formula	space group	case	method	remark	result	observed
monoclinic Ca3Al2As4	C2/c, no. 15	temperature: 300	HSE06	-	c-axis lattice thermal conductivity at 300 K from the Boltzmann transport equation with HSE06 1.73 W m-1 K-1	-
orthorhombic Ti2Pd3	Cmcm, no. 63	-	r2SCAN	-	net transport spin polarization along the majority-spin direction 0.00 %; minimum plasma frequency over all directions 2.68 eV; maximum directional plasma frequency ωp,max 3.24 eV; resistivity × mean free path (ρλ) 17.2 10⁻¹⁶ Ω m²; best-axis ρλ product 14.8 10⁻¹⁶ Ω m²; worst-axis ρλ product 21.9 10⁻¹⁶ Ω m²	-
monoclinic Ni3AlO6	P2_1/m, no. 11	gap: own, wavelength: 365, period: 100, width: 30, height: 150	r²SCAN, with independent particles	-	film n at 365 nm 2.28; imaginary part of the film's refractive index at 365 nm 1.49	-
orthorhombic PbGa2Te4(011) surface	Cccm, no. 66	-	r²SCAN+rVV10	-	E_vac − E_VBM 5.81 eV	-
orthorhombic LiAg3O2	Ibam, no. 72	-	r2SCAN	-	average volume per atom 14.0 A^3/atom	volume = 14.10 Å³/atom (diffraction)
tetragonal MgBeTe2	I-42d, no. 122	-	phonons at Γ and the response to a field (r²SCAN+rVV10)	-	total (electronic + ionic) dielectric constant passed to AMSET 8.1; effective polar optical phonon energy ħω_po 42 meV	-
tetragonal MgCd2ZnTe4	I-42m, no. 121	-	r2SCAN	-	ΔEf -0.69 eV/atom	-
BaGa2O4	P63	-	Boltzmann equation in r²SCAN	-	ratio of coherence conductivity κc to total lattice thermal conductivity κL at 300 K (BTE with the r2SCAN functional) 49.15 %; mean phonon Γ/ω (r2SCAN, 300 K) 4.3 %	-
Ba3CoNb2O9	P-3m1	-	r2SCAN	-	calculated minimum vertical gap between the valence and conduction bands 1.32 eV	-
orthorhombic CaCuAl4	Cmcm, no. 63	-	r²SCAN+rVV10	-	intermediate principal plasma energy normalized to the largest 0.84; planar-surface αs 33 %; light transmittance τv of a layer of thickness 10 nm under daylight illumination 13 %; −ε1/ε2 at 633 nm 0.11; reflectance (633 nm) 63 %; 633 nm reflectivity contrast between light polarizations 8 points	-
rhombohedral Ni2PdSi4	R-3m, no. 166	-	r2SCAN	-	intrinsic London penetration depth from r²SCAN, with any correction for spin-orbit coupling 39 nm; intrinsic coherence length ξ0 (r²SCAN, SOC-corrected where applicable) 2104 nm; electron–phonon coupling constant times mean square phonon energy (r2SCAN, including any spin–orbit correction) 274 meV²; logarithmic average phonon frequency ω_log in r2SCAN, including any spin-orbit correction 17.5 meV	-
Sn2Se3	P-3m1	-	r2SCAN	-	ρph(300 K) along the best-conducting direction (r2SCAN) 104.51 μΩ·cm; resistivity anisotropy ρ_max/ρ_min (r2SCAN) 1.72; phonon-limited resistivity at 77 K from the Ziman formula (r2SCAN) 26.15 μΩ·cm; r2SCAN phonon-limited TCR at 300 K 0.342 % per K; electron transport lifetime τtr at 300 K (Drude model, r2SCAN) 6.0 fs; r2SCAN plasma frequency 2.59 eV	-
orthorhombic RbVO3	Pbcm, no. 57	-	G0W0@r²SCAN	-	hole complexity factor (G0W0) 2.2; G₀W₀ quasiparticle hole mass in the direction of smallest mass 2.98 m_0; G₀W₀ quasiparticle hole mass in the direction of largest mass 30.72 m_0; assured G₀W₀ valence-band complexity factor 2.2; assured G0W0 hole DOS effective mass 9.64 m_0	-
monoclinic Sc2ZrN3	C2/m, no. 12	spin-orbit: if heavy	phonons alone in r²SCAN, at 300 K	-	resistivity due to phonon scattering at 300 K, calculated with the r2SCAN functional and any correction for spin-orbit interaction 11.12 μΩ·cm; electronic mean free path ℓ at T = 300 K from r²SCAN, with any spin–orbit coupling correction included 12.8 nm	-
monoclinic NbBr4(10-1) surface	C2/m, no. 12	-	r²SCAN+rVV10	-	surface energy γ 0.16 J/m²	-
tetragonal W2Si	I4/mcm, no. 140	-	optB86b-vdW	-	wavenumber of the lowest optical phonon at the Γ point 109 cm^-1; frequency of the highest optical mode at q = 0 neglecting LO–TO splitting 489 cm^-1	-
orthorhombic SrHfO3	Pnma, no. 62	-	MPB, on r²SCAN with the gap of HSE06	-	shortest wavelength with anomalous dispersion in a waveguide 562 nm	-
Ag2Se	Pnma	-	HSE06	-	ΔEf -0.15 eV/atom	Ag2Se (α, P212121): formation enthalpy = -38.7 kJ/mol (298 K, from 1045-1166 K vapour pressures, torsion Knudsen)
Li5Mg2Ag5	C2/m	-	r2SCAN	-	ΔEf -0.16 eV/atom	-
rhombohedral MgMn(CO3)2	R-3, no. 148	-	r²SCAN+U	-	ΔEf -2.08 eV/atom	-
t-HfO2	-	-	r2SCAN	-	density 10.50 g/cc; atomisation energy per atom 7.77 eV/atom	HfO2 (phase not stated): density = 10.108 g/cm³ (X-ray diffraction), cohesive energy = 7.815 eV per atom (heats of formation)
orthorhombic MgZnS2	Pna2_1, no. 33	temperature: 300	Boltzmann equation in r²SCAN	-	average lattice thermal conductivity at 300 K (r2SCAN) 12.6 W m-1 K-1; minimum principal component of κph(300 K) from the BTE at the r²SCAN level 11.76 W m-1 K-1; ratio of maximum to minimum directional lattice thermal conductivity at 300 K from the Boltzmann transport equation with the r2SCAN functional 1.14; average phonon linewidth-to-frequency ratio at 300 K from the Boltzmann transport equation with r2SCAN 1.05 %; ratio of coherence conductivity κc to total lattice thermal conductivity κL at 300 K (BTE with the r2SCAN functional) 1.42 %	-
tetragonal HgSnAs2	I-42d, no. 122	-	r²SCAN+rVV10	-	density 6.93 g/cc; E_compound − E_competing phases 18 meV atom⁻¹; atomisation energy per atom 2.62 eV/atom; density of states at the Fermi level 0.01 per eV per atom	-
hexagonal Mg2Cu3Be	P6_3/mmc, no. 194	-	r2SCAN	-	average volume per atom 13.3 A^3/atom	-
hexagonal SrCu2	P6/mmm, no. 191	spin-orbit: if heavy	phonons alone in r²SCAN, at 300 K	-	resistivity due to phonon scattering at 300 K, calculated with the r2SCAN functional and any correction for spin-orbit interaction 7.71 μΩ·cm; electronic mean free path ℓ at T = 300 K from r²SCAN, with any spin–orbit coupling correction included 19.6 nm	-
orthorhombic MgGeN2	Pna21	-	ensemble Monte Carlo (on r²SCAN's valleys corrected by HSE06)	-	(v_peak − vd(2E_peak))/v_peak for electrons 37 %; peak drift velocity vp of electrons 2.73 10⁷ cm/s; field required for 90% of maximum electron velocity 210 kV/cm; longitudinal electron mobility (∥ E, Monte Carlo) 1000 cm2/V·s; threshold field Eth for peak electron velocity 300 kV/cm; electron ⟨E⟩ at 300 kV/cm 0.447 eV	-
TbPdCu4	P-6m2	spin-orbit: if heavy	linear response in r²SCAN	-	λep (r2SCAN, with any SOC correction) 0.31	-
rhombohedral Cd2InMo3Se8	R-3m, no. 166	-	r2SCAN	-	average volume per atom 24.9 A^3/atom	-
orthorhombic Ba3In2N4	Pnna, no. 52	-	HSE06	-	ΔEf -0.27 eV/atom	-
orthorhombic Tb3MgHg2	Cmmm, no. 65	-	r2SCAN	4f moments left out	net magnetic moment μ 0.00 μB per atom	-
paraelectric PbBi2Nb2O9(001) surface	-	-	r2SCAN	perhaps lowered by a distortion	surface energy γ 0.75 J/m²	-
triclinic SrFeN2	P-1, no. 2	-	r2SCAN	-	B0 82 GPa	-